Computed values

Crystal; Symmetry; Case; Functional; Remark; Result; experiment
WSeTe; C2/m, monoclinic; -1% biaxial strain in the (100) plane; optPBE-vdW; -; "density of states within about 0.2 eV of the Fermi level 0.276 states/eV per atom; energy relative to the unstrained cell 3.040 meV/atom; mean in-plane stress, positive in tension -1.850 GPa"; -
ordered IrSi₀.₅Ge₁.₅; Pm, monoclinic; -; r²SCAN; -; "density 10.42 g/cm³; mean distance to the nearest neighbour 2.443 Å; lattice constant a 5.825 Å; lattice constant b 2.882 Å; lattice constant c 5.985 Å; β of the conventional cell 90.82 °"; -
Sc₂Zr₂Cu intermetallic; I4/mmm, tetragonal; on the lattice of Sc2Zr2Ag; r²SCAN; doubtful; "resistivity from phonons at 300 K (in the basal plane) 123.4 μΩ cm; resistivity from phonons at 300 K (along c) 208.0 μΩ cm; electron-phonon coupling constant λ 1.720; electrons' mean free path at 300 K 1.252 nm"; -
Ga2O3; Ia-3; at 6 GPa; M08-HX; -; calculated smallest direct gap 8.313 eV; Ga2O3 (β, C2/m) at ambient pressure: smallest direct gap = 4.9 eV (ARPES)
NiCu₂SiO₄; P2/m, monoclinic; -0.8% uniaxial strain along [001]; AM05+U; -; magnetic moment 0.25 μB per atom; -
ordered Ga₀.₂₅In₀.₇₅As; P3̄m1, trigonal; -; CHGNet 0.3.0 (machine-learned potential); -; lowest optical phonon at the zone centre (negative if imaginary) -66.18 cm⁻¹; -
Al₄PtNi intermetallic; P2/m, monoclinic; -; r²SCAN; -; volume 14.1 Å³ per atom; -
vanadium molybdenum fluoride VMoF₆; R3̄, rhombohedral; -; MACE-MPA-0 (machine-learned potential); without LO-TO splitting; highest zone-center phonon 541 cm⁻¹; -
AlMn₂B₂ MAB phase; Cmmm, orthorhombic; -; PBEsol; -; volume 8.8 Å³ per atom; volume = 9.35 Å³/atom (diffraction)
platinum antimonide Pt₄Sb; I4/m, tetragonal; -; PBEsol; -; density of states within about 0.2 eV of the Fermi level 0.928 states/eV per atom; -
TaRhAgCu intermetallic; F4̄3m, cubic; -; PBEsol; -; formation energy 0.09 eV per atom; -
CsVSe2; C2/c; -; LDA; doubtful: it includes the strain energy of another functional's geometry; formation energy -0.95 eV per atom; -
calcium iridium boride CaIr₃B; Pm3̄m, cubic; -; PBEsol; -; volume 14.4 Å³ per atom; -
Ta5Pt3; Cmmm; -; LDA; -; density of states within about 0.2 eV of the Fermi level 0.771 states/eV per atom; -
lutetium thallium sulfide LuTlS₂; R3̄m, rhombohedral; -; r²SCAN; without LO-TO splitting; highest zone-center phonon 284 cm⁻¹; -
OsSi4P4; P1; +3% uniaxial strain along [010]; HISS; -; calculated band gap 2.46 eV; -
BiCuSeO; P4/nmm; -1.5% biaxial strain in the (001) plane; PET-OMAD-S (machine-learned potential); -; "energy relative to the unstrained cell 3.472 meV/atom; mean in-plane stress, positive in tension -2.264 GPa"; -
GaAl4BN6; Cm; -; PET-MAD-S 1.6 (machine-learned potential); without LO-TO splitting; highest zone-center phonon 979 cm⁻¹; -
RuNO2F6; Cmmm; at 6 GPa; r²SCANh; -; calculated band gap 3.01 eV; -
barium silver copper arsenide BaAgCuAs₂; I4̄m2, tetragonal; -; r²SCAN+SOC; -; formation energy -0.55 eV per atom; -
In2Ga5P3As4; R3m; -; PBEsol; -; bulk modulus 69 GPa; -
PbRb₂F₂Cl₂; I4/mmm, tetragonal; -; r²SCAN; -; electron effective mass 0.60 electron masses; -
ordered Ga₀.₄Al₀.₆P; I4̄m2, tetragonal; at 3 GPa; PET-OMat-S (machine-learned potential); without LO-TO splitting; highest zone-center phonon 479 cm⁻¹; -
barium calcium zinc telluride BaCaZnTe₃; Cmcm, orthorhombic; +2.25% shear strain between [001] and [100]; DD-PBE0; -; calculated band gap 2.22 eV; -
gold yttrium telluride AuYTe₂; R3m, rhombohedral; -; r²SCAN+rVV10; -; "density of states within about 0.2 eV of the Fermi level 0.463 states/eV per atom; mean Fermi velocity 1.466 10⁵ m/s"; -
RhCu₂Ga intermetallic; P4/mmm, tetragonal; +1% uniaxial strain along [110]; PBEsol; -; "density of states within about 0.2 eV of the Fermi level 0.234 states/eV per atom; mean Fermi velocity 6.529 10⁵ m/s; energy relative to the unstrained cell 1.002 meV/atom; uniaxial stress, positive in tension 2.475 GPa"; -
Co₂LaGeSi; I4mm, tetragonal; -; r²SCAN+rVV10; -; volume 16.3 Å³ per atom; -
zinc lead selenide ZnPb₅Se₆; C2/m, monoclinic; -; r²SCAN; without LO-TO splitting; highest zone-center phonon 160 cm⁻¹; -
AgHg2ScSe3S; Cm; -; r²SCAN+rVV10; -; electron effective mass 0.24 electron masses; -
InTaO4; Pnc2; -; PBEsol; -; volume 12.1 Å³ per atom; InTaO4 (P2/c): volume = 11.98 Å³/atom (diffraction)
Sc4Zn3CdSn4; Imm2; -; HSE06; -; volume 20.7 Å³ per atom; -
yttrium manganese ruthenium silicide YMnRuSi₂; I4̄m2, tetragonal; -; HSE06; -; "density of states within about 0.4 eV of the Fermi level 0.285 states/eV per atom; spin polarisation near the Fermi level 7.03 %; largest spin moment on one atom 3.649 μB; energy of mixing from YMn2Si2 and YRu2Si2 in the I4/mmm structure 3.489 meV/atom"; -